Computed values

PtHf₁₀Sb₅ (#5), neutral hafnium-site vacancy (V_Hf) (6-fold site), 32-atom cell by hybrid DFT (HSE06) => N(E) within ~0.4 eV of EF 0.523 states/eV per atom
hexagonal LaBr₃ (#176), oxygen replacing bromine (O_Br), 8.33% O by hybrid DFT (HSE06) (remark: doubtful: the cells may differ in a second way, such as a distortion that only some of them made, so their differences needn't come from the stated change) => calculated max. energy gap near EF 2.332 eV, calculated energy of the lowest unoccupied state relative to the highest occupied state 2.127 eV [experiment: undoped LaBr3 (P63/m): band gap = 5.3 eV]
BaCuCrAs2 (I-4m2) by hybrid DFT (HSE06) => magnetic moment per atom 0.6 μB/atom
AgPt₂ (#164) by DFT (r2SCAN) => atomic volume 16 Å³/atom
SnPbAg₂Cl₆ (#146), tellurium replacing chlorine (Te_Cl) (site 1 of 2), 1 in 24 by DFT (r2SCAN) (remark: doubtful) => substitution energy E_sub 2.3 eV
Cr4Fe5 (I4/mmm), V substituting for Cr, 1 in 12 by DFT (r2SCAN) (remark: doubtful) => unit-cell parameter a 8.593 Å, lattice parameter c 2.912 Å, doped-site bond distance d_avg, averaged over the 14 nearest neighbours 2.654 Å, atomic volume change ΔΩ/Ω0 4.226 %
ordered Cd₀.₂Hg₀.₈S₀.₂Se₀.₈ (#44), (100)-oriented surface, 8.6 Å film by hybrid DFT (HSE06) => calculated VBM–CBM gap 1.4 eV
SnGeSi2O8 (P2), neutral Si vacancy (site 1 of 2), 24-atom cell, from the pure elements by hybrid DFT (HSE06) => E_form 15.0 eV
CrNbS₅ (#11) by r2SCAN+rVV10 => N(E) within ~0.4 eV of EF 0.260 states/eV per atom, electron spin polarization in an energy window around EF 54.01 %, maximum local spin moment 2.696 μB
Sc₇YN₈ (#47), titanium replacing scandium (Ti_Sc) (site 3 of 4), 1 in 14 by MACE-MPA-0 (machine-learned potential) => substitution energy E_sub 0.4 eV
half-Heusler ZnLiAs, (110)-oriented surface, 4.2 Å film by DFT (r2SCAN) => VBM depth below vacuum 4.2 eV
hexagonal BiK₃ (#194), (0001)-oriented surface, 5.4 Å film by MS1 => conduction band minimum below the vacuum level 1.8 eV
FeMn₂Ge₃ (#65) by DFT (r2SCAN) => N(E) within ~0.4 eV of EF 0.435 states/eV per atom, electron spin polarization in an energy window around EF -3.37 %, maximum local spin moment 2.511 μB
ζ-Sn₃Cu₁₀ (#176), silver replacing copper (Ag_Cu) (site 1 of 4), 1 in 20 by PET-OMat-S (machine-learned potential) => substitution energy E_sub 0.1 eV
Co₉LaMg₂ (#166) by hybrid DFT (HSE06) (remark: doubtful: it includes the strain energy of another functional's geometry) => E_form 0.0 eV atom⁻¹
ordered FeGa₀.₅Al₀.₅ (#225) by HLE17 => N(E) within ~0.4 eV of EF 1.153 states/eV per atom, electron spin polarization in an energy window around EF -72.51 %, maximum local spin moment 2.058 μB
Cs₃ClBr₂ (#164), (101̄0)-oriented surface, 17.4 Å film by vdW-DF3-opt2 => VBM depth below vacuum 4.9 eV
ordered In₀.₈Ga₀.₂ (#2) by hybrid DFT (HSE06) => calculated VBM–CBM gap 0.0 eV
HfMnAs₂O₈ (#119), chlorine replacing oxygen (Cl_O) (2-fold site), 1 in 24 by hybrid DFT (HSE06) (remark: not the ground state) => calculated max. energy gap near EF 1.982 eV, calculated energy of the lowest unoccupied state relative to the highest occupied state 1.982 eV, total spin moment per cell 14 μB, maximum local spin moment 4.489 μB
Al₂Ti (#194), (101̄0)-oriented surface, 8.8 Å film by HSEsol (remark: doubtful: it includes the strain energy of another functional's geometry) => surface formation energy 1.8 J m⁻²
GaAgMg₂Ba (#107), (100)-oriented surface, 7.0 Å film by hybrid DFT (HSE06) => work function 3.1 eV
Sn₂Ir₂Zn (#164) by DFT-PBEsol => N(E) within ~0.4 eV of EF 0.421 states/eV per atom
VScO₄ (#13) by hybrid DFT (HSE06) => atomic volume 10 Å³/atom [experiment: VScO4 (I41/amd): volume = 11.72 Å³/atom (diffraction)]
Cr3Ge (Pm-3n), Au substituting for Cr, 1 in 24 by DFT (LDA) => N(E) within ~0.4 eV of EF 0.873 states/eV per atom